Crystal  Symmetry  Case  Theory  Remark  Theoretical least direct gap [eV]  expt.
barium nickel tantalate (Ba3NiTa2O9)  No. 164  -  BLYP  -  1.63  -
PbVO3Cl  No. 62  geometry: r2SCAN-rVV10  HSE06 with spin-orbit coupling  -  3.28  band gap 2.25 eV (powder, diffuse reflectance)
germanium (Ge)  -  -  PBE0  -  1.30  -
AgBiP2Se6  R-3  -  r2SCANh  -  2.34  smallest direct gap 1.67 eV (20 K, micro-thermoreflectance)
Tl2BiP2S7  No. 15  geometry: r2SCAN-rVV10  G₀W₀@r2SCAN  -  3.24  -
CsCuZrS3  Cmcm  -  DFT-PBE  -  0.66  band gap 1.42 eV (diffuse reflectance)
indium hydroxide (In(OH)3)  No. 148  r2SCAN-optimized structure  LC-ωPBE  -  10.36  In(OH)3 (Im-3): band gap 5.15 eV
Ba3Dy2P4S16  No. 60  r2SCAN-optimized structure  G₀W₀@HSE06  4f levels left out  4.36  -